Computed values

trigonal VPbAsO6 (P312, No. 149) / HSE / calculated bandgap: 1.60 eV
tetragonal AlAgRuTi (I-4m2, No. 119), (100) surface, 3.7 Å film / HSEsol / calculated bandgap: 0.00 eV
TiTaAlN (P-6m2), (11-20) surface, 7.5 Å film / HSE / calculated bandgap: 0.00 eV
orthorhombic CaNaClBr2 (Cmcm, No. 63), (100) surface, 6.2 Å film / r2SCAN+D3(BJ) / calculated bandgap: 4.39 eV
rhombohedral AlCu7 (R-3m, No. 166), (11-20) surface, 6.4 Å film / r²SCAN / calculated bandgap: 0.00 eV
TbNi2Ge2 (I4/mmm), (100) surface, 4.0 Å film / HSE / calculated bandgap: 0.00 eV
rhombohedral La2GeI2 (R-3m, No. 166), free-standing 2D crystal, 2 layers / HISS / calculated bandgap: 0.86 eV
monoclinic CuAu4Pd3 (C2/m, No. 12), (010) surface, 8.0 Å film / r²SCAN / calculated bandgap: 0.00 eV
Ir2Mg2Sr, (100) thin film, about 11 Å thick (on the ordered crystal's own axes), with Co for the outermost Ir / HISS / calculated bandgap: 0.00 eV
tetragonal NbHf4C2N3 (I4mm, No. 107), (110) surface, 4.5 Å film / r²SCAN / calculated bandgap: 0.00 eV
Ta2W, (001) film, about 10 Å thick, with V for the outermost Ta / PBEsol+DMFT / calculated bandgap: 0.00 eV
tetragonal Cu3Zr4 (I4/mmm, No. 139), (110) surface, 11.4 Å film / r²SCAN / calculated bandgap: 0.00 eV
monoclinic HgMg2Se3 (Cc, No. 9), (010) surface, 19.1 Å film / HSE / calculated bandgap: 2.38 eV
trigonal In2VZr3C2 (P3m1, No. 156) / GGA-PBEsol / calculated bandgap: 0.00 eV
HfZrAg (I4mm), (110) surface, 11.3 Å film / HSE / calculated bandgap: 0.00 eV
trigonal SnCaTeO6 (P312, No. 149) / evGW0@r2SCAN / calculated bandgap: 5.49 eV
tetragonal Ga3PtLa (I4mm, No. 107), (100) surface, 8.7 Å film / HISS / calculated bandgap: 0.00 eV
orthorhombic RhGeTe (Pbca, No. 61), (010) surface, 9.6 Å film / HSE / calculated bandgap: 0.00 eV
trigonal IrNaRb2Cl6 (P-3m1, No. 164), (11-20) surface, 14.0 Å film / r²SCAN / calculated bandgap: 2.10 eV
trigonal Sn6CuAu2Ni3 (P-31m, No. 162), (10-10) surface, 18.3 Å film / r2SCAN+rVV10 / calculated bandgap: 0.00 eV
Ni2AgSn (Ama2), (010) surface, 9.6 Å film / r²SCAN / calculated bandgap: 0.00 eV
rhombohedral Al3Ag5 (R3m, No. 160), (11-20) surface, 4.4 Å film / HSE / calculated bandgap: 0.00 eV
NbPd8 (I4/mmm), (100) surface, 16.5 Å film / HSE / calculated bandgap: 0.00 eV
monoclinic Pt3SeS5 (Cm, No. 8) / HSE06+D3 / calculated bandgap: 1.16 eV
tetragonal ZrSc4 (I4/m, No. 87) / GGA-PBEsol / calculated bandgap: 0.00 eV
orthorhombic Au2Sr3Ba2O8 (Fmm2, No. 42) / HSE / calculated bandgap: 2.99 eV
SnRuCa, (100) thin film, about 9 Å thick (on the ordered crystal's own axes), with Y for the outermost Ca / HSE / calculated bandgap: 0.00 eV
CeTeCl, (001) thin film, about 8 Å thick, with S for the outermost Te / HSE (remark: doubtful) / calculated bandgap: 2.40 eV
ScAu2Al (Fm-3m), (110) surface, 9.2 Å film / r2SCAN+D3(BJ) / calculated bandgap: 0.00 eV; vs lab value: bulk ScAu2Al (Fm-3m): band gap 0 eV (a metal, no gap)
VO2 (C2/m) / HISS (remark: doubtful) / calculated bandgap: 1.76 eV; vs lab value: VO2 (phase not stated): band gap 0.6 eV (approximate value)
hexagonal WTaCN (P-6m2, No. 187), (11-20) surface, 7.3 Å film / optB88-vdW / calculated bandgap: 0.00 eV
orthorhombic RhAuGeS4 (Imma, No. 74) / HSE12s / calculated bandgap: 1.36 eV